| crystal | symmetry | system | observed | method | remark | result |
|---|---|---|---|---|---|---|
| 2H-molybdenum(IV) sulfide | P6_3/mmc, no. 194 | - | density = 5060 kg/m³ (hexagonal, 298 K), a = 3.16, c = 12.29 Å (2H) | rev-vdW-DF2 | - | calculated density 4.936 g/cm³; average nearest-neighbor distance ⟨dNN⟩ 2.412 Å; length of lattice vector a 3.171 Å; lattice constant c 12.37 Å; avg. NN distance at the S site (3 neighbors) 2.412 Å |
| alpha-lithium metaaluminate | - | ε_biax = +2.4% in the (0001) plane, all other strains zero | - | DFT-r2SCAN | - | one-third of the trace of the high-frequency dielectric tensor 2.949 |
| MnPt2Co9 | P-3m1, no. 164 | - | - | DFT (LDA) | doubtful: it includes the strain energy of another functional's geometry | E_f 0.05 eV per atom |
| YAgSTe | Pmm2, no. 25 | - | - | DFT-HSE06 | - | computed min. direct gap 1.148 eV |
| Cu2Ti3TeP6O24 | R3, no. 146 | - | - | PBE0+D3(BJ) | - | computed band gap 2.89 eV |
| HgCl2 | - | sheet | - | DFT-PBEsol | - | E_vac − E_VBM 7.51 eV |
| TaVSe5 | I4mm, no. 107 | - | - | PET-OMAD-S (machine-learned potential) | - | mean atomic volume 35.9 A^3/atom |
| ZrWO5 | Amm2 | - | - | PET-OMAD-S (machine-learned potential) | without LO-TO splitting | highest Γ-point phonon frequency 902 cm⁻¹ |
| TiSiC2 | P63mc | -3% biaxial strain in the (0001) plane | - | DFT-PBEsol | - | strain along the (0001) plane normal 2.871 % |
| TaNb3N4 | C2/m, no. 12 | - | - | DFT-PBE | - | E_f -1.06 eV per atom |
| tungsten telluride (WTe2) | - | nanosheet | - | DFT-r2SCAN | - | vacuum work function 4.48 eV |
| GaAl2PAs2 | P3m1, no. 156 | at 4.5 GPa | - | PET-OMAD-S (machine-learned potential) | - | mean atomic volume 20.8 A^3/atom |
| hafnium(IV) chloride (HfCl4) | P2/c, no. 13 | under uniaxial strain of +0.5% in the [001] direction | - | DFT (LDA) | doubtful: the differences between the cells may be largely numerical noise or rounding | direction-averaged hole mass mh (harmonic mean) 1.587 m₀ |
| SnSi2 | Cm, no. 8 | under uniaxial strain of +2.4% in the [100] direction | - | DFT-PBEsol | - | energy relative to the unstrained structure 4.502 meV atom⁻¹; uniaxial stress σ (positive in tension) 2.446 GPa |
| tungsten mononitride (WN) | P6_3/mmc, no. 194 | (0001) biaxial strain, ε = -3% | unstrained WN (P-6m2): volume = 10.23 Å³/atom (diffraction) | DFT-PBE | - | mean atomic volume 9.8 A^3/atom |
| antimony tritelluride (Sb2Te3) | - | nanosheet | - | DFT-PBEsol | - | min. optical phonon freq. at Γ (imag. as negative) 48.38 cm⁻¹ |
| Sn3Ge3N8 | R3, no. 146 | - | - | PET-MAD-S 1.6 (machine-learned potential) | - | Voigt–Reuss–Hill shear modulus 66.83 GPa; polycrystalline Young's modulus (Hill) 174.4 GPa; elastic stiffness constant C11 248.8 GPa; elastic stiffness constant C12 92.40 GPa; elastic stiffness constant C13 88.50 GPa; elastic stiffness constant C33 311.4 GPa |
| Na2NbNO6 | R32, no. 155 | at 2.5 GPa | - | HSE06@PBE | - | computed min. direct gap 3.846 eV |
| Sc2TiO5 | Cmc2_1, no. 36 | - | - | DFT-r2SCAN | doubtful: it includes the strain energy of another functional's geometry | E_f -3.69 eV per atom |
| PbSi2C2Sn | P3m1 | +1.5% biaxial strain in the (0001) plane | - | rev-vdW-DF2 | - | electronic DOS in a window of about ±0.2 eV centered on the Fermi energy 0.302 states/eV per atom; energy relative to the unstrained structure 7.679 meV atom⁻¹; mean in-plane normal stress in the tension-positive convention 4.715 GPa |
| iridium ditelluride (IrTe2) | C2/m, no. 12 | - | IrTe2 (C2): volume = 23.77 Å³/atom (100 K, diffraction) | PET-MAD-S 1.6 (machine-learned potential) | - | mean atomic volume 24.4 A^3/atom |
| In4P2AsN | R3m, no. 160 | - | - | GFN1-xTB (tight binding) | without LO-TO splitting | highest Γ-point phonon frequency 403 cm⁻¹ |
| Al2GaAs3 | I-4m2, no. 119 | (110) biaxial strain, ε = +2% | - | SCAN | - | effective mass of electrons 0.10 m₀ |
| Lu6AuIn | Pm-3, no. 200 | - | - | PET-MAD-S 1.6 (machine-learned potential) | - | elastic stiffness constant C11 132.1 GPa; elastic stiffness constant C12 42.22 GPa; elastic stiffness constant C44 -155.2 GPa |